{"compound": "MnBiS2Cl", "space_group": "C2/m", "system": "+3% biaxial strain in the (001) plane", "method": "GGA-PBEsol", "volume [Å³ per atom]": 22.4, "experimental value": "unstrained MnBiS2Cl (Pnma): volume 22.68 Å³/atom (diffraction)"}
{"compound": "As1 Bi4 Br1 O4", "space_group": "C2/m", "system": "at 2 GPa", "method": "PET-MAD-S 1.6+D3(BJ) (machine-learned potential)", "volume [Å³ per atom]": 18.4}
{"compound": "ordered HfGe0.5Si0.5O4", "space_group": "I-4m2", "method": "GGA-PBE", "volume [Å³ per atom]": 11.4}
{"compound": "Ge2Ga2Te5", "space_group": "P-3m1", "system": "-1.2% biaxial strain in the (0001) plane", "method": "LDA", "volume [Å³ per atom]": 25.5}